Computed values

Q: What does r2SCAN give for SiP (space group I4/m)?
A: The cell volume per atom is 21.2 Å³ per atom.
Experimentally, SiP (Cmc21) has a volume of 20.64 Å³/atom (293 K, diffraction).

Task: estimate the r2SCAN result for Al3 Ga1 Mg1 Tc1 (space group #182).
Answer: cell volume per atom 15.3 Å³ per atom

Q: What does r2SCAN give for Be1 Ru4 Si2 Ti1 (space group #141)?
A: The cell volume per atom is 12.4 Å³ per atom.

Task: estimate the r2SCAN result for Bi1 In1 Ni2 Th1 Zr1 (space group #43).
Answer: cell volume per atom 21.9 Å³ per atom